| Formula | Symmetry | System | Method | Calculated band gap [eV] | observed |
|---|---|---|---|---|---|
| SnPtS4 | C2/m | -1% biaxial strain in the (100) plane | PBE0@PBE | 1.99 | - |
| ordered In0.5Al0.5Sb | R3m | -1% uniaxial strain along [0001] | HSE06@PBE | 0.84 | - |
| GdPtHgCd | F-43m | +2.4% uniaxial strain along [111] | PBE | 0.00 | - |
| Sn2Ge2SSe3 | Pm | -1% biaxial strain in the (001) plane | vdW-DF-cx | 0.46 | - |
| Sn4PtS10 | P-3m1 | on the lattice of Sn4PtSe10 | HSE06 | 1.07 | - |
| ordered Ge0.75Si0.25 | P-6m2 | +1% uniaxial strain along [0001] | r2SCAN+rVV10 | 0.32 | - |
| Pb2HfTiO6 | I4mm | at 5 GPa | HSE06 | 3.44 | - |
| sillimanite (Al2SiO5) | - | +1.5% biaxial strain in the (100) plane | PBEsol | 4.83 | unstrained Al2SiO5 (Pnma): band gap 9.1 eV (single crystal, XPS valence edge plus core-level electron energy loss onset) |